First-principles data

formula, symmetry, system, functional, remark, volume [Å³/atom], observed
TaPt3, Fmmm, -, DFT-PBEsol, -, 15, TaPt3 (Pmmn): volume = 15.39 Å³/atom (diffraction)
stannous selenide (SnSe), #11, -, r2SCAN+rVV10, -, 27, SnSe (Fm-3m): volume = 27.27 Å³/atom (diffraction)
Cr4Ru, #87, "(001) biaxial strain, ε = +2%", PET-OMAD-S (machine-learned potential), -, 12, -
Cd2OS, #156, pressurized to 2 GPa, DFT-r2SCAN, -, 20, -
InMnVCl6, #149, -, DFT (LDA), doubtful: it relaxed to a cell whose proportions differ from the given one's by over 8%, 23, -
SnPtS3Te, #8, -, rVV10, doubtful: it relaxed to a cell whose proportions differ from the given one's by over 8%, 23, -
ZrAuGa, #216, -, SCAN+rVV10, -, 20, -
KSmSe2, #166, -, HISS, -, 31, -
Cs2ZnCl5, P4/mmm, -, DFT-PBEsol, -, 31, -
HfSn3O8, #12, -, DFT-PBEsol, -, 12, -
In6NP4As, P3m1, -, DFT-PBEsol, -, 24, -
LaSnO, #129, -, MS2, -, 23, -